Computed values

At the HISS level, As2CuO4 [P4/ncc, no. 130] (remark: not the ground state) shows a magnetic moment of 0.14 μB/atom. In experiments on As2CuO4 (P42/mbc), the net moment is 0.15 μB/atom (at 1.85 K, by SQUID magnetometry, on randomly oriented crystals).
At the rMS-RPBEl level, WPd2Ag [P4/mmm] (+0.75% biaxial strain in the (001) plane) shows a density of states within about 0.2 eV of the Fermi level of 0.432 states/eV per atom, a mean Fermi velocity of 5.848 10⁵ m/s, an energy relative to the unstrained cell of 1.919 meV/atom and a mean in-plane stress, positive in tension of 2.245 GPa.
At the LDA level, ordered Cd0.2Zn0.8S [R3m, no. 160] (remark: doubtful: it includes the strain energy of another functional's geometry) shows a formation energy of -0.85 eV/atom.
At the HSE06 level, ordered W0.25Mo0.75N [P-3m1, no. 164] shows a volume of 9.8 Å³/atom.
According to PBEsol, Ni3FeAl4 [P4/mmm, no. 123] has a volume of 11.6 Å³/atom.
At the PBEsol level, ordered GaP0.25As0.75 [P-4m2, no. 115] shows a bulk modulus of 73 GPa.
At the PET-MAD-S 1.6 (machine-learned potential) level, Na4BaP2 [R-3m, no. 166] shows a formation energy of -0.68 eV/atom.
At the SevenNet-0 (machine-learned potential) level, BaRh3B2 [P6/mmm, no. 191] (+2% (0001) biaxial strain) (remark: without LO-TO splitting) shows a highest zone-center phonon of 433 cm-1.
According to HSE03, ZrVCr4 [F-43m, no. 216] has a volume of 13.4 Å³/atom.
According to vdW-DF-C09, La6P2Se3S [C2, no. 5] (remark: doubtful: it includes the strain energy of another functional's geometry) has a formation energy of -2.02 eV/atom.
At the MACE-MPA-0 (machine-learned potential) level, Pt2Cu3 [C2/m, no. 12] (remark: without LO-TO splitting) shows a highest zone-center phonon of 192 cm-1.
According to PBEsol, Sc2HfC2 [Immm, no. 71] has a volume of 14.9 Å³/atom.
At the HSE06 level, Nb2H [C222] shows a density of states within about 0.2 eV of the Fermi level of 0.447 states/eV per atom and a mean Fermi velocity of 5.929 10⁵ m/s.
According to r2SCAN, Sc3SbTe2 [Immm] has a lowest optical phonon at the zone centre (negative if imaginary) of 59.59 cm⁻¹.
According to SevenNet-0 (machine-learned potential), ordered CdS0.25Se0.75 [Pmmm, no. 47] has a formation energy of -0.48 eV/atom.
According to HSE06, B1 YN has a volume of 14.5 Å³/atom. Experimentally, YN (Fm-3m) has a volume of 14.50 Å³/atom (diffraction).